Computed values

According to r²SCAN, GdPdAl (space group P-62m) has a density of 7.97 g/cm³, an energy above competing phases of 8 meV/atom, a cohesive energy of 4.76 eV/atom and a states at Fermi level of 0.55 per eV per atom.
According to r2SCAN+rVV10, TlCl₃ (space group P6₃/m) has a density of 4.92 g/cm³ and a cohesive energy of 2.42 eV/atom. Experimentally, TlCl3 (C2/m) has a density of 4.7 g/cm³ (298 K) and a cohesive energy of 2.23 eV per atom (heats of formation).
At the r²SCAN level, Ni₉O₈Cl₂ (space group R3̄m) shows a computed band gap of 1.9 eV.
At the PBE0 level, Hg₃ZrF₁₀ (space group Cmcm) shows a computed band gap of 4.3 eV.
At the r²SCAN level, defect chalcopyrite CdGa₂Se₄ (space group I4̄) shows a net moment of 0.0 μB/atom.
At the GGA-PBE level, K₂NiAs₂ (space group Cmcm) shows a density of 3.62 g/cm³, a cohesive energy of 2.75 eV/atom and a states at Fermi level of 0.78 per eV per atom.
According to r²SCAN, Mg₃O(CN₂)₂ (space group P3̄m1) has an electronic permittivity of 3.18, a lowest optical vibration at Γ of 28 cm⁻¹ and a highest vibration at Γ, with the longitudinal shift of 2310 cm⁻¹.
According to r²SCAN, Rb2Te2 (space group Pbam) has an electronic permittivity by r2SCAN of 5.57.
According to r²SCAN, HfNiBC (space group Cmcm) has a density of 10.25 g/cm³, an energy above competing phases of 237 meV/atom, a cohesive energy of 6.68 eV/atom and a states at Fermi level of 0.49 per eV per atom.
According to r²SCAN, VIrP (space group Pnma) has a largest atomic moment of 1.71 μB, a magnetisation of 0.00 T and a lead of parallel spins over the best other order of -107.9 meV per magnetic atom.
According to r²SCAN, NaUO₂(BO₃) (space group P6₃/mmc) has a computed band gap of 2.5 eV.
At the r2SCAN+rVV10 level, MnTiO₄ (space group Cmmm) shows a volume of 10 Å³/atom.
At the r²SCAN level, BeO (space group P4₂/mnm) shows an energy of formation of -3.0 eV/atom. In experiments on BeO (wurtzite, P63mc), the formation enthalpy is -609.6 kJ/mol (298 K).
At the the Hubbard-I limit (on PBEsol, with multiplets scaled to measurement) level, SmHg2Ga2 (space group I4/mmm) shows a f ion's valence in the Hubbard-I limit of 3 and an energy to bring an electron from the filled bands into the f shell, in the Hubbard-I limit of 0.5 eV.
At the HSE level, RbCdAs (space group P-6m2) shows a computed least direct gap of 0.50 eV.
According to r²SCAN, LiMn₂SnN (space group P4/mmm) has a volume of 13 Å³/atom.
According to r2SCAN+D4, Sb₂O₃ (space group Iba2) has a volume of 17 Å³/atom. In experiments on Sb2O3 (Fd-3m), the volume is 17.34 Å³/atom (diffraction).
At the r²SCAN level, HfMn₆Ge₆ (space group P6/mmm) shows a largest atomic moment of 2.42 μB, a magnetisation of 0.00 T, a size of the spin polarisation at Fermi level of 0.0 % and a lead of parallel spins over the best other order of -15 meV per magnetic atom.
According to r²SCAN, Ba3Fe2RuO9 (space group P-3m1) has an energy of formation of -2.2 eV/atom.
At the r2SCAN+U level, Li₅Fe₃Si₂O₁₀ (space group C2) shows a volume of 9 Å³/atom.
According to r2SCAN+U, Fe2TiO5 (space group P-1) has a net moment of 0.6 μB/atom.
At the GGA-PBE level, MnRhTe (space group F4̄3m) shows a largest atomic moment of 3.79 μB, a magnetisation of 0.80 T, a size of the spin polarisation at Fermi level of 86 % and a lead of parallel spins over the best other order of 97 meV per magnetic atom.
At the r2SCAN+rVV10 level, CuFeCl₆ (space group P2/c) shows a volume of 22 Å³/atom.
At the r²SCAN level, LiCrSnO₄ (space group Imma) shows a net moment of 0.0 μB/atom.
At the GGA-PBE level, WCuB (space group Cmcm) shows a density of 12.85 g/cm³, an energy above competing phases of 161 meV/atom, a cohesive energy of 6.14 eV/atom and a states at Fermi level of 0.45 per eV per atom.
According to GGA-PBE, MgSc₂O₄ (space group Imma) has a computed least direct gap of 4.28 eV.
According to GGA-PBE, V₂BeB₆ (space group P6/mmm) has an energy of formation of -0.4 eV/atom.
According to r2SCANh, K₂ZnFeO₄ (space group I4̄) has a band gap by r2SCANh of 1.98 eV and an excess of the least direct gap over the band gap by r2SCANh of 0.19 eV.
According to GW (G0W0@HSE06), KTlTeCl₆ (space group P312) (start: HSE06) has a computed band gap of 4.2 eV.
According to r²SCAN, CuNbO₃ (space group C2/m) has a volume of 14 Å³/atom. As measured, CuNbO3 (C2/m) has a volume of 13.54 Å³/atom (diffraction).
At the GGA-PBE level, ScTi₂VZn₂ (space group P4/mmm) shows a volume of 17 Å³/atom.
At the r2SCAN+U level, RbCoF₄ (space group Cm) (remark: the magnetic order is undecided) shows a largest atomic moment of 3.08 μB, a magnetisation of 0.17 T and a lead of parallel spins over the best other order of -78 meV per magnetic atom.